DFT results

Calculations on hexagonal NbCoSi (P-62m) with PET-OMat-S (machine-learned potential) yield an E_f of -0.62 eV/atom.
Calculations on tetragonal NbRhCo2 (P4/mmm) with PBEsol yield a frequency of the lowest Γ-point optical mode (negative values denote imaginary frequencies) of 158.8 cm^-1.
Calculations on zinc-blende gallium nitride (F-43m) with PBE0 yield a computed band gap Eg of 3.33 eV. When GaN (F-43m) is measured, the band gap is 3.3 eV (cubic).
With PBE, we obtain for cubic In (indium) (Im-3m) a Young's modulus (Voigt–Reuss–Hill average) of 8.27 GPa and a Voigt-Reuss-Hill Poisson ratio ν_VRH of 0.458. As measured, In (I4/mmm) has a Poisson's ratio of 0.45 (298 K). As measured, In (face-centred tetragonal, I4/mmm) has a Young's modulus of 10.8 GPa.
With PBE, we obtain for pyrite-type SnO2 (Pa-3) an energy difference ΔE vs. the rutile-type polymorph of 104.7 meV/atom.
With SevenNet-l3i5 (machine-learned potential), we obtain for rhombohedral Ag4In4Se7S (R3m) a G_Hill of 9.41 GPa, a Young's modulus (Voigt–Reuss–Hill average) of 26.78 GPa, an elastic modulus C11 of 88.06 GPa, an elastic modulus C12 of 43.89 GPa, an elastic modulus C13 of 44.11 GPa and an elastic modulus C33 of 81.27 GPa.
Calculations on zinc-blende GaAs (F-43m) (+2% uniaxial strain along [111]) with r²SCAN yield a volume of 23.2 Å^3/atom. Experiment gives unstrained GaAs (F-43m) a volume of 22.59 Å³/atom (diffraction).
Calculations on tetragonal ScNi2Si3 (I4/mmm) with PBE yield a volume of 14.3 Å^3/atom.
With PBEsol, we obtain for monoclinic TiW2NbO8 (P2/m) (+3% biaxial strain parallel to (010), zero out-of-plane strain) a computed band gap Eg of 0.00 eV.
Calculations on monoclinic Nb3MoSi4 (Pm) with PBE yield a mean distance between the niobium site and the 7 closest atoms of 2.654 Å.
With revPBE, we obtain for cubic LaMg (Pm-3m) (in the unit cell of LaZn) a DOS near EF (about ±0.2 eV) of 0.892 states/eV per atom and a mean Fermi speed of 4.472 10⁵ m/s.
Calculations on SnSiGe2 (R3m) with PBE yield a mass density of 4.700 g/cc and an avg. NN distance rNN of 2.490 Å.
With MACE-MPA-0 (machine-learned potential), we obtain for L12 TiAl3 (Pm-3m) (remark: without LO-TO splitting) a highest Γ-point phonon frequency of 327 cm^-1.
With PBEsol, we obtain for SnGeSi4N8 (Pm) a frequency of the lowest Γ-point optical mode (negative values denote imaginary frequencies) of 94.32 cm^-1, an average high-frequency dielectric constant of 4.775 and a directionally averaged long-wavelength refractive index of 2.185.
With GW (G0W0 from PBE), we obtain for cubic Sr2AlSbO6 (Fm-3m) a computed minimum direct band gap of 3.849 eV.
With optB88-vdW, we obtain for Ni3Cu3Sn2 (Pm) a DOS near EF (about ±0.2 eV) of 0.509 states/eV per atom.
Calculations on rhombohedral In2GaAlS6 (R3) with MACE-MPA-0 (machine-learned potential) yield an elastic modulus C44 of 18.80 GPa, a Voigt-Reuss-Hill Poisson ratio ν_VRH of 0.359, an aggregate compressional wave velocity VP of 5.162 km s⁻¹, a transverse sound velocity vt of the polycrystalline aggregate of 2.421 km s⁻¹ and a Debye characteristic temperature from elastic data of 297.1 K.
With PBEsol, we obtain for NiO (Fm-3m) (+2% biaxial strain in the (001) plane) (remark: not the ground state) a DOS near EF (about ±0.2 eV) of 0.860 states/eV per atom, a mean Fermi speed of 3.507 10⁵ m/s, a spin polarization around the Fermi energy of -18.58 %, a maximum site-projected spin moment of 1.020 Bohr magnetons, a strain energy of 4.897 meV/atom and an average of the two in-plane principal stresses (tension taken as positive) of 4.501 GPa. When unstrained NiO (Fm-3m) is measured, the ordered moment is 2 μB (for Ni, bulk).
Calculations on a two-dimensional (2D) nanosheet of W2NbS5Se with r2SCAN+rVV10 yield a DOS near EF (about ±0.2 eV) of 0.323 states/eV per atom.
Calculations on L12-ordered Au3Cu ([001] axis strained uniaxially by +1%) with LDA (remark: doubtful) yield a DOS near EF (about ±0.2 eV) of 0.309 states/eV per atom.
With PBEsol, we obtain for cubic CsPdIn (F-43m) (at p = 1.5 GPa) a DOS near EF (about ±0.2 eV) of 0.433 states/eV per atom and a mean Fermi speed of 3.691 10⁵ m/s.
Calculations on trigonal ScInAlN3 (P3m1) (biaxial ε∥ = -0.75%, (10-10) plane) with MACE-MPA-0 (machine-learned potential) yield a strain energy of 1.553 meV/atom and an average of the two in-plane principal stresses (tension taken as positive) of -3.041 GPa.
Calculations on trigonal Sn3Ge4Si5 (P3m1) with TASK yield a computed band gap Eg of 0.00 eV.
Calculations on 6H-silicon carbide (relaxed from P63mc polymorph 2) with PBE yield an energy difference ΔE with respect to the R3m phase of -0.21 meV/atom.
With PET-OMat-S (machine-learned potential), we obtain for tetragonal HgBa2CoO4 (P4/mmm) a volume of 19.3 Å^3/atom.
With PBE, we obtain for cubic perovskite lead metastannate (Pm-3m) (at p = 6 GPa) a computed minimum direct band gap of 2.718 eV. Experiment gives PbSnO3 (Fd-3m) at ambient pressure a band gap of 2.8 eV (powder, UV-vis diffuse reflectance).
Calculations on monoclinic SnWO5 (Pm) with PBE yield a volume of 14.1 Å^3/atom.
Calculations on orthorhombic Ti3Ni3Ga2B (Amm2) (biaxial ε∥ = -1%, (001) plane) with SevenNet-l3i5 (machine-learned potential) (remark: doubtful: it relaxed to a cell whose proportions differ from the given one's by over 8%) yield a volume of 13.0 Å^3/atom.
Calculations on trigonal Ga2AlAs2Sb (P3m1) with r²SCAN yield a bulk modulus B of 66 GPa.
Calculations on rhombohedral Li2SbNbO6 (R-3) ([0001] axis strained uniaxially by +1.5%) with PBE (remark: without LO-TO splitting) yield a highest Γ-point phonon frequency of 771 cm^-1.
Calculations on monoclinic Li4AgAlSn2 (C2/m) with PBEsol yield a volume of 19.0 Å^3/atom.
Calculations on cubic lanthanum aluminate (Pm-3m) with PBE yield an E_f of -3.27 eV/atom. Experiment gives LaAlO3 (perovskite, R-3c) a formation enthalpy of -1801.6 kJ/mol (298 K).